Formula	Symmetry	Theory	V/N [Å3/atom]	lab value
LuCo3B2	P6/mmm, hexagonal	rev-vdW-DF2	10	volume = 10.77 Å³/atom (diffraction)